Simulation summary

r²SCAN+rVV10 run on Pm-3m HfRu(110) on I41/amd YVO4(100) (remark: this method failed a lab check: work of separation) finished: work of separation (WoS) = 1.70 J/m2
r²SCAN+rVV10 run on bilayer Ti2AsTe2 finished: interfacial normal stiffness = 49.0 GPa/nm, in-plane interlayer spring constant per unit area (k∥) = 17.6 GPa/nm, van der Waals gap (nucleus to nucleus) = 3.35 angstrom
r²SCAN+rVV10 run on I4/m Nb5Se4(100) on R-3c GaF3(10-14) (remark: this method failed a lab check: work of separation) finished: work of separation (WoS) = 0.863 J/m2
r²SCAN+rVV10 run on Nd2O2Se(0001) (P-3m1) with a RuO2(101) (P4_2/mnm) overlayer (remark: this method failed a lab check: work of separation) finished: work of separation (WoS) = 1.73 J/m2
r²SCAN+rVV10 run on Pnma Ni2Si(101) on I4/mmm Ba4As2O(110) finished: shortest nearest-neighbor distance across the interface = 2.33 angstrom, interfacial dipole shift = 3.19 eV
r²SCAN+rVV10 run on Pd(001) on top of K2NiF4-type Sr2TiO4(001) (remark: this method failed a lab check: a work of adhesion's change between two substrates) finished: interfacial cleavage energy = 1.24 J/m2, work of adhesion Wad (at most 2γ_metal) = 1.24 J/m2, contact angle (CA) = 114 °
a learned potential, on a structure that it relaxed and DFT didn't run on GdPt2Si2 (P4/nmm), partner: sapphire(0001), face: (0 0 1) finished: MLIP work of adhesion to sapphire(0001) (MLIP-relaxed, not DFT-relaxed) = 2.34 J/m2
r²SCAN+rVV10 run on Ga2O3(100) (C2/m) with a La2Pd2O5(110) (P4_2/m) overlayer finished: work of separation (WoS) = 1.10 J/m2, shortest nearest-neighbor distance across the interface = 1.90 angstrom, interfacial dipole shift = -1.18 eV
r²SCAN+rVV10 with HSE06 band edges run on I4/mmm Ba2SnO4(001) on F-43m GaAs(100) finished: valence band offset (Ba2SnO4 relative to GaAs) = -3.04 eV, conduction band offset (Ba2SnO4 relative to GaAs) = 0.0773 eV
r²SCAN+rVV10 with HSE06 band edges run on Fm-3m Rh(110) on Im-3 CoSb3(110) (remark: this method failed a lab check: a barrier's change between two metals on one substrate) finished: Ec − EF at the interface = 0.597 eV, EF − Ev at the interface = 0.197 eV
r²SCAN with HSE06 band edges run on a-Al2O3 covered by GaSi (remark: a learned potential made the glass; doubtful) finished: EF − Ev at the interface = 4.47 eV
r²SCAN+rVV10 with HSE06 band edges run on TiO2(100) (P4_2/mnm) covered by MgWO4(010) (P2/c) finished: valence band offset (MgWO4 relative to TiO2) = 0.0104 eV, conduction band offset (MgWO4 relative to TiO2) = 1.45 eV
a dielectric-dependent hybrid + SOC run on La0.5Y0.5ScO3/SrZr0.5Hf0.5O3 on La0.5Y0.5ScO3(001) (remark: this method failed a lab check: barrier for electrons) finished: conduction band offset (SrZr0.5Hf0.5O3 relative to La0.5Y0.5ScO3) = -0.766 eV
r²SCAN+rVV10 run on C(100) (Fd-3m) with an AgInTe2(110) (I-42d) overlayer finished: work of separation (WoS) = 1.77 J/m2, shortest nearest-neighbor distance across the interface = 2.12 angstrom, interfacial dipole shift = -1.37 eV
r²SCAN+rVV10 run on ZnSe(100) (F-43m) with a ThN(100) (Fm-3m) overlayer (remark: this method failed a lab check: work of separation) finished: work of separation (WoS) = 1.47 J/m2
r2SCAN run on Er3AlC (Pm-3m), (221) surface finished: E_surf = 1.61 J/m2
r²SCAN+rVV10 with HSE06 band edges run on Y2GeO5(20-1) (C2/c) with a VNi3(112) (I4/mmm) overlayer (remark: this method failed a lab check: a barrier's change between two metals on one substrate) finished: Ec − EF at the interface = 2.22 eV, EF − Ev at the interface = 3.64 eV
r²SCAN+rVV10 with HSE06 band edges run on P4/mbm V3B2(100) on Pnma SrH2(100) (remark: this method failed a lab check: a barrier's change between two metals on one substrate) finished: Ec − EF at the interface = 0.603 eV, EF − Ev at the interface = 3.61 eV
r²SCAN+rVV10 with HSE06 band edges run on Au2O3(010) (Fdd2) covered by PbSe(110) (Fm-3m) finished: valence band offset (PbSe relative to Au2O3) = 1.19 eV, conduction band offset (PbSe relative to Au2O3) = -0.998 eV
r²SCAN+rVV10 with HSE06 band edges run on RuAl2(001) (Fddd) with a Sr(10-11) (P6_3/mmc) overlayer (remark: this method failed a lab check: a barrier's change between two metals on one substrate) finished: Ec − EF at the interface = 0.942 eV, EF − Ev at the interface = -0.348 eV
r²SCAN+rVV10 run on ZnIn2Te4(100) (I-4) with a LaZn(100) (Pm-3m) overlayer (remark: this method failed a lab check: work of separation) finished: work of separation (WoS) = 1.66 J/m2
r²SCAN+rVV10 with HSE06 band edges run on Im-3m Ta(110) on R-3m AgScO2(11-20), fit 4 (remark: this method failed a lab check: a barrier's change between two metals on one substrate) finished: Ec − EF at the interface = 0.960 eV, EF − Ev at the interface = 2.56 eV
r²SCAN+rVV10 run on Ca3PN(110) (Pm-3m) with a ScAl3(110) (Pm-3m) overlayer (remark: this method failed a lab check: work of separation) finished: work of separation (WoS) = 1.56 J/m2
r²SCAN+rVV10 run on SrGeTeO6(11-20) (P312) with a VRh3(111) (Pm-3m) overlayer finished: shortest nearest-neighbor distance across the interface = 1.79 angstrom, interfacial dipole shift = 0.197 eV
r2SCAN run on Nb3Te4 (P63/m) finished: average volume per atom = 26.5 Å³ per atom; vs experiment: volume 25.69 Å³/atom (diffraction)
r²SCAN+rVV10 run on SrS(100) (Fm-3m) with a Zr(10-11) (P6_3/mmc) overlayer (remark: this method failed a lab check: work of separation) finished: work of separation (WoS) = 1.19 J/m2
r²SCAN+rVV10 with HSE06 band edges run on P-1 In4Sn3O12(01-1) on Pnnm PtO2(110) finished: valence band offset (In4Sn3O12 relative to PtO2) = -0.893 eV, conduction band offset (In4Sn3O12 relative to PtO2) = -0.226 eV
r²SCAN+rVV10 run on Pnma SrSnO3(001) on Pn-3m Cu2O(110) finished: work of separation (WoS) = 1.35 J/m2, shortest nearest-neighbor distance across the interface = 1.86 angstrom, interfacial dipole shift = -0.242 eV
HSE06 + SOC run on InAs1−xSbx (x = 0.1875)/Cd0.75Mg0.25S0.5Se0.5 on InAs(110) finished: valence band offset (InAs0.8125Sb0.1875 relative to Cd0.75Mg0.25S0.5Se0.5) = 1.41 eV, calculated bandgap of InAs0.8125Sb0.1875 = 0.136 eV, calculated bandgap of Cd0.75Mg0.25S0.5Se0.5 = 1.95 eV
r²SCAN+rVV10 with HSE06 band edges run on NaErS2(0001) (R-3m) covered by Tl2O(0001) (R-3m) (remark: 4f levels left out) finished: valence band offset (Tl2O relative to NaErS2) = -0.724 eV, conduction band offset (Tl2O relative to NaErS2) = -2.90 eV
r²SCAN+rVV10 run on Cr2AlC(0001) (P6_3/mmc) with an YCu5(0001) (P6/mmm) overlayer, coincidence cell 2 finished: work of separation (WoS) = 3.88 J/m2, shortest nearest-neighbor distance across the interface = 2.35 angstrom, contact potential difference = -0.143 eV
r²SCAN+rVV10 with HSE06 band edges run on Ni(111) on top of orthorhombic perovskite-type LaScO3(001) finished: Ec − EF at the interface = 2.50 eV